First-principles data

formula & space group & case & functional & remark & result & measured \\
\hline
Lu2IrGa8 & P4/mmm & (001) surface & r2SCAN & - & E$_{surf}$ 1.15 J/m^2 & - \\
NiSO4 & Cmcm & - & r2SCAN & - & largest atomic magnetic moment 1.68 μ_B; volume magnetization μ$_{0M}$ 0.00 T; energetic preference for ferromagnetism over the lowest-lying alternative ordering -16.4 meV per magnetic atom & ordered moment 2.1 μB (CrVO4 type, for Ni, neutron diffraction) \\
SrTa$_{2}$O$_{6}$ & Imma & - & r2SCAN & - & mean atomic volume 15.9 Å³/atom & SrTa2O6 (Pnma): volume 13.12 Å³/atom (diffraction) \\
LaNi & Cmcm & - & r2SCAN & - & elastic shear modulus 13 GPa; tensile modulus 37 GPa & - \\
Cd2V2O7 & C2/m & - & HSE06 & - & E$_{form}$ -2.04 eV/atom & - \\
Zn15BeO16 & Cm & - & r2SCANh & - & computed band gap 2.36 eV & - \\
KTb$_{2}$CuS$_{4}$ & Cmcm & - & r2SCAN & - & mean atomic volume 22.9 Å³/atom & volume 22.82 Å³/atom (diffraction) \\
Sr$_{2}$ZnUO$_{6}$ & P2$_{1}$/c & - & derived from a search for surface states (r2SCAN) & may differ on a face or cut of like energy & fraction of the bulk semilocal band gap retained at the surface 81 % & - \\
LaAsTe & Pnma & - & HSE06 & - & computed smallest direct gap 0.48 eV; computed band gap with SOC 0.39 eV & - \\
CaPtGa$_{3}$ & I4mm & - & r2SCAN & - & elastic shear modulus 28 GPa; tensile modulus 77 GPa & - \\
SrCa$_{2}$In$_{6}$O$_{12}$ & P$\bar{6}$ & - & HSE06 & - & mean atomic volume 12.9 Å³/atom & - \\
Mg$_{2}$HgZnS$_{4}$ & I$\bar{4}$2m & - & r2SCANh & - & mean atomic volume 22.5 Å³/atom & - \\